First-principles data

Cr2Hf2N7Ti3 (R3m, No. 160) by PET-OMat-S (machine-learned potential) => B_0 244 GPa
trirutile-type Bi2MgO6, +1% (001) biaxial strain by HSE06 => calculated band-gap energy 1.01 eV; vs experiment: unstrained Bi2MgO6 (trirutile, P42/mnm): band gap = 1.66 eV (powder, UV-Vis diffuse reflectance)
CoNi2 (Cmcm, No. 63) by PBEsol => longitudinal sound speed in the polycrystalline material 6.455 km/s, shear sound speed (polycrystalline) 3.549 km/s, Debye characteristic temperature from elastic data 539.6 K
ordered Mg0.4Cd0.4Hg0.2Te (Cm, No. 8) by PBE0-1/3 => calculated band-gap energy 2.81 eV
GaPd9Sc2 (P4/mmm, No. 123) by r2SCAN => atomic volume 15.4 A^3/atom
CMn2Zn (R-3m, No. 166) by PBEsol => ΔH_f -0.05 eV per atom
Cu5NiRu2 (Pmmm, No. 47) by r2SCAN => electronic density of states near the Fermi level (within about 0.2 eV) 0.841 states/eV per atom
CuNi6Ru (P4/mmm, No. 123) by r2SCAN => atomic volume 11.1 A^3/atom